1. hexagonal Cs3 P1 (P6/mmm, #191): LDA volume 57.2 Å³/atom
2. rhombohedral Ba1 Br2 Sr1 (R-3m, #166): r2SCAN lowest optical phonon at the zone centre (negative if imaginary) 29.45 cm⁻¹
3. trigonal Co2 Ga3 (P-3m1, #164): HISS computed band gap 0.00 eV
4. orthorhombic As2 Ba2 Zn1 (Ibam, #72): PBEsol volume 29.6 Å³/atom; vs expt.: volume 30.14 Å³/atom (200 K, diffraction)
5. monoclinic Al2 Au2 Se3 Te1 (C2, #5): r2SCAN computed band gap 1.45 eV
6. La3Au3Bi2SbH3 (R3): r2SCAN (remark: without LO-TO splitting) highest zone-center phonon frequency 1441 cm-1
7. Ta3Pb (Cmcm): HSE06 computed band gap 0.00 eV; vs expt.: Ta3Pb (Pm-3n): band gap 0 eV (a metal, no gap)
8. rock-salt TiC (Fm-3m, #225): LDA density of states within about 0.2 eV of the Fermi level 0.148 states/eV per atom
9. monoclinic K1 La1 O6 Ti2 (C2/m, #12): PBEsol lowest optical phonon at the zone centre (negative if imaginary) 37.79 cm⁻¹, mean electronic relative permittivity 3.759, long-wavelength refractive index (mean over directions) 1.939
10. BaMnWO6 (P312), +2% uniaxial strain along [11-20], other dimensions held: HSE06 largest spin moment on one atom 2.792 μB, energy relative to the unstrained cell 3.922 meV/atom, uniaxial stress, positive in tension 4.330 GPa
11. monoclinic Ag2 La1 Se6 Sr2 Y1 (Cm, #8): PBEsol transverse speed of sound in a polycrystal 2.073 km/s, elastic Debye temperature 232.5 K
12. orthorhombic Cd1 Pt2 Sc1 (Fmmm, #69): HISS computed band gap 0.00 eV
13. orthorhombic N4 Ta2 Ti1 Zr1 (Cmmm, #65): r2SCAN density 10.81 g/cm³, mean distance to the nearest neighbour 2.171 Å, lattice constant a 6.234 Å, lattice constant b 8.809 Å, lattice constant c 3.115 Å, mean distance from the Ta site to its 6 nearest neighbours 2.204 Å
14. orthorhombic Na2 Pd3 Se4 (Fmmm, #69): r2SCAN (remark: without LO-TO splitting) highest zone-center phonon frequency 260 cm-1
15. rhombohedral In1 Mg5 (R32, #155): LAK computed band gap 0.00 eV
16. orthorhombic C1 Mo2 N3 Nb2 (Pmm2, #25), on the lattice of Ta2Nb2CN3: PBEsol density of states within about 0.2 eV of the Fermi level 0.284 states/eV per atom